Computed values

B2C6Nb4Ta3 (P-6m2) | DFT (r2SCAN) | cell volume per atom: 11 Å³ per atom
AgF3Mn (Pm-3m) | r²SCAN+U | cell volume per atom: 14 Å³ per atom
Co3Cs3FeO8 (P-4) | r²SCAN+U | cell volume per atom: 19 Å³ per atom
Ba3HfO9Sn2 (P-3m1) | DFT (r2SCAN) | cell volume per atom: 14 Å³ per atom
AgBiP2Se6 (R3) | optB86b-vdW | cell volume per atom: 25 Å³ per atom [lab value: AgBiP2Se6 (R-3): volume = 25.30 Å³/atom (293 K, diffraction)]
Nb2Pb15Se3 (P-6m2) | DFT (r2SCAN) | cell volume per atom: 29 Å³ per atom
yttrium(III) fluoride (YF3) (P63/m) | hybrid DFT (HSE06) | cell volume per atom: 13 Å³ per atom [lab value: YF3 (Pnma): volume = 11.95 Å³/atom (diffraction)]
BrLuS (Pmmn) | DFT (r2SCAN) | cell volume per atom: 29 Å³ per atom
AcS2SeY (Pnma) | r²SCAN+D4 | cell volume per atom: 25 Å³ per atom
monoclinic cerium orthoniobate | DFT (r2SCAN) | cell volume per atom: 14 Å³ per atom [lab value: volume = 13.52 Å³/atom (diffraction)]
YZnGe (P-62m) | DFT-PBE | cell volume per atom: 20 Å³ per atom
BGeLiO4 (I-4) | r²SCAN+rVV10 | cell volume per atom: 10 Å³ per atom [lab value: volume = 9.99 Å³/atom (diffraction)]
GdPt3Si (P4mm) | DFT-PBE | cell volume per atom: 18 Å³ per atom
Co3Cu4K4S8 (P1) | DFT (r2SCAN) | cell volume per atom: 20 Å³ per atom
C5H6S2Cl2 (P21/m) | r²SCAN+D4 | cell volume per atom: 13 Å³ per atom
double perovskite Cl6Cs2MoNa (Fm-3m) | DFT-PBE | cell volume per atom: 30 Å³ per atom
NaLaS4 (P4/nbm) | DFT (r2SCAN) | cell volume per atom: 23 Å³ per atom
C2La2U (P-3m1) | r²SCAN+rVV10 | cell volume per atom: 22 Å³ per atom
Fe6GaZn (P-6m2) | DFT (r2SCAN) | cell volume per atom: 12 Å³ per atom
KMn2P2 (I4/mmm) | r²SCAN+rVV10 | cell volume per atom: 20 Å³ per atom
BaCa2F6 (P63/mcm) | DFT (r2SCAN) | cell volume per atom: 19 Å³ per atom
LaMg2Ni (Cmcm) | DFT (r2SCAN) | cell volume per atom: 22 Å³ per atom [lab value: volume = 22.75 Å³/atom (diffraction)]
LiOH·H2O (C2/m) | r²SCAN+D4 | cell volume per atom: 7 Å³ per atom [lab value: volume = 7.59 Å³/atom (diffraction)]
Dion–Jacobson Nb3O10RbSr2 | DFT (r2SCAN) | cell volume per atom: 15 Å³ per atom [lab value: volume = 14.48 Å³/atom (diffraction)]
LaRuSi2 (Cmcm) | DFT (r2SCAN) | cell volume per atom: 19 Å³ per atom
LiPd2Cu (Fm-3m) | DFT (r2SCAN) | cell volume per atom: 13 Å³ per atom
cubic Laves phase Co2Lu (Fd-3m) | DFT (r2SCAN) | cell volume per atom: 15 Å³ per atom [lab value: volume = 15.06 Å³/atom (diffraction)]
LiGaSiO4 (I212121) | DFT (r2SCAN) | cell volume per atom: 11 Å³ per atom [lab value: LiGaSiO4 (R3): volume = 11.64 Å³/atom (diffraction)]
Li2Fe3Ni9AlP6 (P-6) | DFT (r2SCAN) | cell volume per atom: 12 Å³ per atom
CuMnO3 (P-1) | r²SCAN+U | cell volume per atom: 10 Å³ per atom
Be5Co3O8 (C2) | r²SCAN+U | cell volume per atom: 9 Å³ per atom
Bi4Cd4La (P-3m1) | DFT (r2SCAN) | cell volume per atom: 34 Å³ per atom